Computed values

ZnIn$_{2}$SiO$_{6}$ (I4/m) by MACE-MPA-0 (machine-learned potential) → volume 10.8 Å³ per atom
PtIr (P-3m1) by PBEsol → volume 14.6 Å³ per atom
Co6InGe6 (P6/mmm) by PBE → volume 13.6 Å³ per atom
TbYNi4 (F-43m), -2% biaxial strain in the (001) plane by PBEsol → volume 14.3 Å³ per atom
ζ′-Au$_{5}$Sn by MACE-MPA-0 (machine-learned potential) → volume 19.0 Å³ per atom; vs experiment: volume 17.88 Å³/atom (diffraction)
HfZrSi$_{2}$O$_{8}$ (I-4m2) by PBE → volume 11.1 Å³ per atom
lithium tantalate (R-3c), under 4 GPa by PET-OMat-S (machine-learned potential) → volume 10.6 Å³ per atom; vs experiment: LiTaO3 (R3c) at ambient pressure: volume 10.57 Å³/atom (293 K, diffraction)
AuAlSb4O12 (P2/m), +1.6% biaxial strain in the (010) plane by PET-MAD-S 1.6 (machine-learned potential) → volume 12.3 Å³ per atom